L12 FePd3, -2.4% uniaxial strain along [110], other dimensions held; HISS; theoretical electronic band gap: 0.00 eV [measured: unstrained FePd3 (Pm-3m): band gap = 0 eV (a metal, no gap)]
Heusler MnCo2Ge, +1% biaxial strain in the (111) plane; PBEsol; theoretical electronic band gap: 0.00 eV [measured: unstrained MnCo2Ge (L21 Heusler, Fm-3m): band gap = 0 eV (metallic, no gap)]
D019 WCo3, +1.6% biaxial strain in the (10-10) plane, other dimensions held; HSE06; theoretical electronic band gap: 0.00 eV
Ba2IrPtSe6 (No. 225); HSEsol; theoretical electronic band gap: 0.00 eV
Ga2Ge2O7 (No. 15); PBEsol; theoretical electronic band gap: 2.77 eV
Ba2Cu2PSbF2 (No. 99); HSE06; theoretical electronic band gap: 0.00 eV
VTaCS2 (P3m1); mBEEF; theoretical electronic band gap: 0.00 eV
TaMnSe5 (No. 11), +1.5% uniaxial strain along [010], other dimensions held; rVV10 (remark: not the ground state); theoretical electronic band gap: 0.00 eV
TaVGe (Imma); PBEsol; theoretical electronic band gap: 0.00 eV
ordered GaAs0.125P0.375Sb0.5 (No. 5); HSE06; theoretical electronic band gap: 1.44 eV
WSnO4 (Pnna), +3% shear strain between [001] and [100]; PBEsol; theoretical electronic band gap: 0.95 eV [measured: unstrained WSnO4 (α, Pnna): band gap = 1.7 eV (approximate)]
cristobalite-like germanium diselenide (No. 122); GW (G₀W₀@PBEsol); theoretical electronic band gap: 2.36 eV [measured: GeSe2 (amorphous): optical gap = 2.25 eV]
Ag2CuAl4 (R3m), -3% biaxial strain in the (0001) plane; HSE06; theoretical electronic band gap: 0.00 eV
MgCdZn4O6 (No. 143), +3% biaxial strain in the (0001) plane, other dimensions held; GW (G₀W₀@r2SCAN); theoretical electronic band gap: 2.36 eV
Mg2ZrPbO6 (No. 146), +1% biaxial strain in the (0001) plane; TASK; theoretical electronic band gap: 3.53 eV
Tl2VSCl5 (I4mm), on the lattice of Tl2TaSCl5; r2SCAN; theoretical electronic band gap: 0.97 eV
baddeleyite-type titanium dioxide (No. 14); evGW@r2SCAN; theoretical electronic band gap: 4.39 eV [measured: TiO2 (anatase, I41/amd): band gap = 3.2 eV (bulk)]
La3ScBiSb3 (Amm2); HSE06; theoretical electronic band gap: 0.00 eV
TaNbCN (No. 166); LDA; theoretical electronic band gap: 0.00 eV
Li2NiBr5 (No. 8); HSE06; theoretical electronic band gap: 1.00 eV
MnTeS2 (R-3m), -2% biaxial strain in the (0001) plane; HSE06; theoretical electronic band gap: 0.00 eV
wurtzite InN (P63mc), +2.25% biaxial strain in the (0001) plane, other dimensions held; PBE0 (remark: doubtful: the step to a band edge, which was taken from another method's bands, may not hold here); theoretical electronic band gap: 0.98 eV [measured: unstrained InN (wurtzite, P63mc): band gap = 0.7 eV (298 K, approximate)]
AgLiWO4 (No. 82); evGW0@r2SCAN; theoretical electronic band gap: 4.85 eV
Ba4AgAuO6 (No. 63), at 5 GPa; HSE06; theoretical electronic band gap: 2.90 eV